First-principles data

| crystal | space group | system | method | average volume per atom [A^3/atom] | lab value |
|---|---|---|---|---|---|
| WMoTe4 | P-6m2 | at 4.5 GPa | optB88-vdW | 24.0 | - |
| TaMoN2 | P-6 | +3% uniaxial strain along [11-20] | PBE | 11.4 | - |
| ZrTi9Ge6 | Amm2 | at 6 GPa | PBE | 16.0 | - |
| HfCrN₂ | Imm2, No. 44 | - | PET-OMat-S (machine-learned potential) | 10.5 | - |
| Li2TaNbO6 | R3 | +0.5% biaxial strain in the (11-20) plane | PBE | 10.9 | - |
| WTeO₆ | P4mm, No. 99 | - | PBE+U | 14.7 | - |
| BaSrMn₂O₆ | P6̄m2, No. 187 | spin-unpolarized | PBE | 13.0 | - |
| titanium nickelide | R3̄m, No. 166 | at p = 9 GPa | TPSS | 12.7 | TiNi (P21/m) at ambient pressure: volume 13.69 Å³/atom (diffraction) |
| ordered OsGe₀.₂₅Si₀.₇₅ | R3, No. 146 | - | PBEsol | 13.6 | - |
| K2Sn2Se5 | C2/c | at 4.5 GPa | PET-MAD-S 1.6 (machine-learned potential) | 26.4 | - |
| Y₂ScBN₄ | P2/m, No. 10 | - | PET-MAD-S 1.6 (machine-learned potential) | 12.2 | - |
| Hf₂VCo | P4/mmm, No. 123 | - | PBEsol | 15.9 | - |
| alpha-cristobalite silicon(IV) oxide | P4₁2₁2, No. 92 | - | non-SCC DFTB (tight binding) | 13.5 | volume 14.35 Å³/atom (diffraction) |
| sodium nitrite | Imm2, No. 44 | - | WC | 13.5 | volume 13.00 Å³/atom (30 K, diffraction) |
| CdZn4S4Te | R3m | - | MACE-MPA-0 (machine-learned potential) | 23.1 | - |
| NbWMo2 | Pm | -1.5% biaxial strain in the (001) plane | PBE | 16.2 | - |
| HfZrSSe₃ | P3m1, No. 156 | (0001) in-plane biaxial strain of -1.5% | PBE+D3(BJ) | 23.1 | - |
| WMo₅ | P2/m, No. 10 | - | PET-OMAD-S (machine-learned potential) | 15.4 | - |
| Si | I-43m | +3.6% uniaxial strain along [001] | PBE | 22.8 | unstrained Si (Fd-3m): volume 20.02 Å³/atom (diffraction) |
| copper | Fd3̄m, No. 227 | - | PBE | 12.7 | Cu (Fm-3m): volume 11.79 Å³/atom (293 K, diffraction) |
| normal spinel ferrous orthotitanate | - | - | PBEsol | 10.6 | volume 11.14 Å³/atom (diffraction) |
| InGa2Sb3 | I-4m2 | -1.2% biaxial strain in the (100) plane | PBEsol | 30.1 | - |
| Al₂Zr₂O₇ | C2/m, No. 12 | - | PET-OMat-S+D3(BJ) (machine-learned potential) | 12.7 | - |
| Hg2AsI | R3m | - | PBEsol | 33.4 | - |
| NiInCu | I4mm, No. 107 | at p = 3 GPa | vdW-DF-C09 | 13.6 | - |
| ordered Cd₀.₅Zn₀.₅Te | P4̄m2, No. 115 | - | r2SCAN | 31.8 | - |
| BaAu₂PbO₄ | C2/m, No. 12 | (001) in-plane biaxial strain of +0.75% | PBE | 20.4 | - |
| SnZn₂O₃ | P3m1, No. 156 | - | MACE-MPA-0 (machine-learned potential) | 14.4 | - |
| marcasite-type OsAs₂ | - | - | PET-OMAD-S+D3(BJ) (machine-learned potential) | 16.4 | volume 16.66 Å³/atom (298 K, diffraction) |
| CuRh2O4 | Fd-3m | +0.5% biaxial strain in the (001) plane | MACE-MPA-0 (machine-learned potential) | 11.4 | unstrained CuRh2O4 (I41/amd): volume 10.76 Å³/atom (295 K, diffraction) |
| TiTa₃C₄ | P3m1, No. 156 | - | LDA | 13.3 | - |
| Hg₃Zn₃SeTe₅ | P3m1, No. 156 | (0001) in-plane biaxial strain of +1% | PET-OMAD-S (machine-learned potential) | 30.7 | - |